crystal  symmetry  case  theory  computed smallest direct gap [eV]  expt.
antifluorite Li2S  Fm-3m  -  HSE06@PBE  5.401  -
Ga$_3$As$_2$Sb  P3m1  -  PBE0  0.701  -
ordered In$_{0.5}$Al$_{0.5}$P  P3m1  biaxially strained by +0.5% in the (0001) plane  GW (G0W0 from PBE)  1.917  In0.5Al0.5P (alloy, F-43m): smallest direct gap = 2.69 eV (film, 5 K)
Rb$_{12}$IClBr$_{10}$  C2/m  at 1.5 gigapascals  HSE06@PBE  5.038  -